DFT results

| Formula | Space group | Case | Functional | Remark | Result | measured |
|---|---|---|---|---|---|---|
| Cr | Im-3m | - | HSE06 | - | B0 89 GPa | bulk modulus 160.2 GPa |
| CsCdAuS2 | Cmme | - | HSE06 | - | atomic volume 29.6 Å³/atom | volume 27.93 Å³/atom (diffraction) |
| YCo3B2 | P6/mmm | - | rVV10 | - | Co spin magnetic moment ms 0.00 μ_B | - |
| η-AuSn4 | Ccce | - | PET-OMATPES (a learned potential that was trained on r2SCAN), at its own relaxed structure and not DFT's | - | atomic volume 25.6 Å³/atom | AuSn4 (Aea2): volume 24.84 Å³/atom (diffraction) |
| hexagonal HfB2 | - | - | PET-OMat, Reuss's bound at 300 K, on a structure that the potential relaxed and DFT didn't | - | B0 228 GPa | bulk modulus 222 GPa |
| Hg2SO4 | P2/c | - | B3LYP | - | atomic volume 18.5 Å³/atom | volume 16.59 Å³/atom (295 K, diffraction) |
| green phase BaTm2CuO5 | - | - | PBE+D3 | in its own antiferromagnetic order; 4f moments left out | net spin moment 0.00 μB/atom | - |
| 1T-VSe2 | - | - | HSE06 | - | E_form -0.90 eV atom⁻¹ | - |
| alpha-Pt2Si | - | - | r2SCAN-L | - | atomic volume 15.8 Å³/atom | volume 15.49 Å³/atom (diffraction) |
| hcp Ru | P63/mmc | - | vdW-DF-cx | - | shear modulus (isotropic average) 213 GPa; effective isotropic Young modulus Y 530 GPa; isotropic Poisson ratio ν 0.243; elastic constant C11 620 GPa; elastic constant C12 202 GPa; elastic constant C13 188 GPa | shear modulus 173 GPa (hcp, 298 K, annealed), Young's modulus 414 GPa (hcp, 293 K, static), Poisson's ratio 0.25 (hcp), C11 563 GPa, C12 188 GPa (hexagonal, single crystal, 298 K), C13 168 GPa |
| DyVO4 | I41/amd | - | optB86b-vdW | 4f levels left out | calculated energy band gap 2.90 eV | band gap 3.65 eV (powder, diffuse reflectance) |
| CsSmCdSe3 | Cmcm | based on the r²SCAN-rVV10 crystal structure | DD-RSH-CAM | 4f levels left out | calculated smallest direct band-gap energy Eg,dir 3.71 eV | band gap 2.47 eV (single crystal, (010) face) |
| alpha-Zn3P2 | P42/nmc | - | AM05 | - | vL 5.10 km/s; speed of sound (shear) 2.74 km/s; ΘD 346 K | longitudinal speed of sound 5181 m/s (polycrystal, ultrasonic), transverse speed of sound 2501 m/s (polycrystal, ultrasonic), Debye temperature 320 K (tetragonal) |
| C14 Laves phase TiCr2 | - | - | r2SCAN+rVV10 | - | net spin moment 0.00 μB/atom | - |
| scheelite-type CaMoO4 | I41/a | - | LAK | - | atomic volume 13.1 Å³/atom | volume 12.99 Å³/atom (298 K, diffraction) |
| cubic In2O3 | - | - | optB86b-vdW | - | B0 153 GPa | bulk modulus 178.9 GPa (cubic) |